First-principles data

* TaNbN$_2$ [Pmm2, No. 25], at 15 gigapascals: revPBE average volume per atom 11 A^3/atom
* ScInGaAlS$_6$ [R3, No. 146]: PBE average volume per atom 20 A^3/atom
* TiAl [P$\bar{6}$m2, No. 187], (0001) biaxial strain, ε = +2%: PBE average volume per atom 17 A^3/atom
* cubic Pb2ScTaO6 [Fm-3m]: r2SCAN average volume per atom 13 A^3/atom
* 19H-SiC, (0001) biaxial strain, ε = +3%: r2SCAN average volume per atom 11 A^3/atom [expt.: unstrained SiC (P3m1): volume = 10.34 Å³/atom (diffraction)]
* Cu$_3$Al$_5$ [Pmm2, No. 25], -1.5% [001] uniaxial strain: PBE average volume per atom 14 A^3/atom
* TaMoS$_2$Se$_2$ [P$\bar{6}$m2, No. 187], (0001) biaxial strain, ε = -2%: PBE+D3(BJ) average volume per atom 19 A^3/atom
* Fe3Ge2 [P-6m2]: PBEsol average volume per atom 13 A^3/atom
* Ga$_3$AlN$_2$As$_2$ [Cmm2, No. 35], (001) biaxial strain, ε = -1%: PBE+D3 average volume per atom 16 A^3/atom
* KBiO2 [R-3m]: PBE average volume per atom 18 A^3/atom [expt.: KBiO2 (C2/c): volume = 18.92 Å³/atom (diffraction)]
* In$_5$GaAl$_2$N$_8$ [Cm, No. 8], (001) biaxial strain, ε = -3.6%: r2SCAN average volume per atom 13 A^3/atom
* YAlSi$_2$O$_7$ [C2, No. 5]: PBEsol average volume per atom 11 A^3/atom
* Ag2InSn [Cmmm], +2% biaxial strain in the (010) plane: PET-MAD-S 1.6 (machine-learned potential) average volume per atom 21 A^3/atom
* PbSn [P3m1, No. 156]: r²SCAN+rVV10 average volume per atom 32 A^3/atom
* InB$_3$N$_2$P$_2$ [Pmm2, No. 25]: MACE-MPA-0+D3(BJ) (machine-learned potential) (remark: doubtful: it relaxed to a cell whose proportions differ from the given one's by over 8%) average volume per atom 15 A^3/atom
* CoNiIn2 [P4/mmm], -2.4% biaxial strain in the (001) plane: RPBE average volume per atom 16 A^3/atom
* NiPtCd$_2$Al$_8$ [P2/m, No. 10], (001) biaxial strain, ε = -0.75%: MACE-MPA-0 (machine-learned potential) average volume per atom 18 A^3/atom
* MnPtPdNi [Pmmm]: PET-OMat-S (machine-learned potential) average volume per atom 14 A^3/atom
* Ga$_4$P$_3$Sb [Amm2, No. 38]: PBEsol average volume per atom 22 A^3/atom
* PdBi [P63/mmc]: PBEsol average volume per atom 22 A^3/atom [expt.: volume = 22.04 Å³/atom (diffraction)]
* AlTa$_3$ [R$\bar{3}$m, No. 166]: MACE-MPA-0 (machine-learned potential) average volume per atom 17 A^3/atom
* HgMg$_3$S$_2$Se$_2$ [P3m1, No. 156]: TPSS average volume per atom 26 A^3/atom
* GaBN$_2$ [Pmm2, No. 25], at 4.5 gigapascals: LDA average volume per atom 10 A^3/atom
* Al$_2$Ga$_2$P$_3$As [Pm, No. 6], +1.6% [100] uniaxial strain: LDA average volume per atom 21 A^3/atom